Compound & Space group & Case & Functional & Remark & Result & experimental value \\
\hline
(111)-oriented cubic silver oxide surface & - & 10.9 Å film & DFT-PBEsol & - & conduction band minimum below the vacuum level 4.64 eV & - \\
InGaPAs & R3m & - & DFT-PBEsol & - & calculated bandgap 0.00 eV & - \\
(10-10)-oriented diiron silicide surface & P-3m1 & 13.6 Å film & CHGNet 0.3.0 (machine-learned potential) & - & surface energy per unit area 1.29 J m⁻² & - \\
Sc2PCl3 & P4/mmm & - & DFT-PBE & - & ΔH_f -1.63 eV per atom & - \\
CaZnC2O6 & R-3 & - & DFT (LDA) & doubtful: it includes the strain energy of another functional's geometry & E_mix (ref. CaCO3 and ZnCO3, both R-3c) 0.517 meV atom⁻¹ & - \\
ScAlN2 & P3m1 & neutral V_{Sc} defect (site 4 of 4), 48-atom cell & DFT-PBE & - & calculated widest DOS gap near the Fermi level E_F 1.855 eV; calculated energy of the lowest unoccupied state relative to the highest occupied state 0.213 eV & - \\
AlN & Fm-3m & (110) surface, 4.3 Å film & DFT-HSE06 & - & conduction band minimum below the vacuum level 4.28 eV & AlN (P63mc): electron affinity 1.9 eV \\
bcc iron & - & Mo_{Fe} defect, 1 in 32 & DFT-PBE & doubtful & lattice parameter along the a axis 2.846 Å; ⟨d_NN⟩ (dopant site, 8-fold coordination) 2.495 Å; volume change per atom 1.590 % & - \\
hieratite (K₂SiF₆) & - & substitutional Rb on the K site, 1/8 substitution & MACE-MPA-0 (machine-learned potential) & - & substitution energy E_sub 0.04 eV & - \\
B20 NiSi & P213 & (001) surface, 9.0 Å film & DFT-r2SCAN & - & D(E) averaged from about 0.2 eV below to about 0.2 eV above E_F 0.305 states/eV per atom & - \\
C54 TiSi2 & Fddd & (001) surface, 8.6 Å film & DFT-r2SCAN & - & workfunction 3.65 eV & TiSi2 (Fddd): work function 4.53 eV (photoemission in ultrahigh vacuum) \\
(001)-oriented face-centered cubic zirconium surface & - & 6.8 Å film & DFT (LDA) & - & calculated bandgap 0.00 eV & bulk Zr (P63/mmc): band gap 0 eV (a metal, no gap) \\